Computed values

Rh2PtIn (P4/mmm), neutral Pt-on-Rh antisite, 32-atom cell, from the pure elements; PBEsol; E_form -0.3 eV
Ca₃TaO₆ (R3̄), neutral Ca-on-Ta antisite (site 2 of 2), 40-atom cell, μi = μi(pure element); MACE-MPA-0 (machine-learned potential); E_form 9.2 eV
ordered Ga₀.₅Al₀.₅Se, atomically thin sheet; HSE06; calculated maximum bandgap in the neighbourhood of the Fermi energy 2.765 eV; calculated HOMO-LUMO energy gap ΔEHL 2.765 eV
MgSnFeF₆ (100) (C2), thickness t = 7.9 Å; HSE06; electron affinity χ 2.0 eV
Ca₂LaSbO₆ (P2₁/c); HSE06; ΔHf -2.7 eV/atom
Zr₂Cu₂Zn (P4/mbm), Zn-site Li, 1-in-6 replacement; HSE06; mean density of states in a window of roughly ±0.4 eV centred on EF 0.661 states/eV per atom
La₂Pt₈P (Cm), neutral Pt-site vacancy (site 5 of 5), 33-atom host supercell; r2SCAN; mean density of states in a window of roughly ±0.4 eV centred on EF 0.441 states/eV per atom
Sr₂LuBiO₆ (C2/m), neutral Lu-on-Sr antisite, 30-atom host supercell; r2SCAN; avg. 1NN radial relaxation around the defect (+ outward, − inward) -0.353 Å; largest atomic shift in the host crystal 0.397 Å
TaFe (Pm-3m), (110) surface, 8.6 Å film; r2SCAN; mean density of states in a window of roughly ±0.2 eV centred on EF 0.901 states/eV per atom; spin polarization near EF 24.45 %; largest local magnetic moment (spin contribution) 1.425 μ_B
Pt₇In (Fm3̄m), In-site Hg, 1-in-4 replacement; PBEsol (remark: doubtful); substitution energy E_sub 1.3 eV
SnSe (I4/m), Sn-site Bi, 1-in-12 replacement; HSE06; calculated maximum bandgap in the neighbourhood of the Fermi energy 1.331 eV; calculated HOMO-LUMO energy gap ΔEHL 0.000 eV [experiment: undoped SnSe (orthorhombic GeS type, Pnma): band gap 0.9 eV]
FeB2O4 (C2/c), Al substituting for Fe, 1 in 4; HSE06 (remark: not the ground state); calculated maximum bandgap in the neighbourhood of the Fermi energy 2.262 eV; calculated HOMO-LUMO energy gap ΔEHL 2.262 eV; net spin magnetic moment per cell 11 μ_B; largest local magnetic moment (spin contribution) 3.378 μ_B